[HSE06] ordered Hf0.5Ti0.5Nb0.5Ta0.5C2 (#2): mean atomic volume = 11 Å³ per atom
[PET-OMat-S (machine-learned potential)] CdSn4Se5 (#139): mean atomic volume = 27 Å³ per atom
[MS-B86bl] Ba4Fe (#221): mean atomic volume = 55 Å³ per atom
[optB86b-vdW] PbZrO3 (P4mm): mean atomic volume = 15 Å³ per atom [experiment: PbZrO3 (Pbam): volume 14.27 Å³/atom (100 K, diffraction)]
[mBEEF] HfPd2Cu (#123): mean atomic volume = 15 Å³ per atom
[r2SCAN] DyRu2Si2 (I4/mmm): mean atomic volume = 17 Å³ per atom [experiment: volume 16.04 Å³/atom (diffraction)]
[PET-OMAD-S+D3(BJ) (machine-learned potential)] SnGe3O8 (C2/m), +1% uniaxial strain along [100]: mean atomic volume = 10 Å³ per atom
[SevenNet-0 (machine-learned potential)] BeZn3Te4 (#115): mean atomic volume = 28 Å³ per atom
[Tersoff (force field)] ST12 Ge, +1.5% biaxial strain in the (100) plane: mean atomic volume = 22 Å³ per atom [experiment: unstrained Ge (P43212): volume 20.45 Å³/atom (diffraction)]
[HSE06] Cu3FeSe2S2 (#35): mean atomic volume = 21 Å³ per atom
[PBEsol] Tl2ZnF4 (#139): mean atomic volume = 17 Å³ per atom
[PBEsol] SrCu2O2 (#141), -2% biaxial strain in the (100) plane: mean atomic volume = 14 Å³ per atom
[PBEsol] TiW2Al5 (#123), +1% uniaxial strain along [110]: mean atomic volume = 15 Å³ per atom
[r²SCAN+rVV10] ordered W0.5Mo0.5AsBr (#156), -1% biaxial strain in the (0001) plane: mean atomic volume = 20 Å³ per atom
[PBEsol] ordered CaIn0.8Al0.2 (#123): mean atomic volume = 27 Å³ per atom
[r2SCAN] BaZnCd6 (#123), +1% biaxial strain in the (110) plane: mean atomic volume = 26 Å³ per atom
[PBEsol] Rh2CuAl4 (R-3m): mean atomic volume = 14 Å³ per atom
[HSE06] HfPd8 (#139): mean atomic volume = 15 Å³ per atom
[MACE-MPA-0 (machine-learned potential)] Co3Ag3Cu (#8): mean atomic volume = 14 Å³ per atom
[GFN1-xTB (tight binding)] W2MoSe6 (#187), +0.75% biaxial strain in the (0001) plane (remark: doubtful: it relaxed to a cell whose proportions differ from the given one's by over 8%): mean atomic volume = 20 Å³ per atom
[r²SCAN+D3(BJ)] C14H24Ge2 (#12) (remark: doubtful: the cell isn't fully relaxed): mean atomic volume = 10 Å³ per atom
[r²SCAN+D3(BJ)] MoSeTe (#6), -0.5% biaxial strain in the (001) plane: mean atomic volume = 23 Å³ per atom
[PBEsol+D3(BJ)] B3 BeS, -2% biaxial strain in the (001) plane: mean atomic volume = 14 Å³ per atom
[r2SCAN] Rb2HgRuF6 (#225): mean atomic volume = 21 Å³ per atom
[PET-OMat-S (machine-learned potential)] Y2Ni6AlTl3 (#12), +2% biaxial strain in the (100) plane: mean atomic volume = 18 Å³ per atom
[MACE-MPA-0 (machine-learned potential)] RuAuCd2In2 (#123): mean atomic volume = 23 Å³ per atom
[PBEsol] PbSi4C4Sn (#8): mean atomic volume = 14 Å³ per atom
[rSCAN] InN (F-43m), at 15 GPa: mean atomic volume = 14 Å³ per atom [experiment: InN (P63mc) at ambient pressure: volume 15.39 Å³/atom (diffraction)]
[rSCAN] IrN (#216): mean atomic volume = 12 Å³ per atom
[r2SCAN] ordered Ta0.5Nb0.5Co2Mo (#115): mean atomic volume = 13 Å³ per atom
[SevenNet-0 (machine-learned potential)] Mg3Al2P4 (#15), at 6 GPa: mean atomic volume = 19 Å³ per atom
[PBEsol] InPS3 (Immm): mean atomic volume = 23 Å³ per atom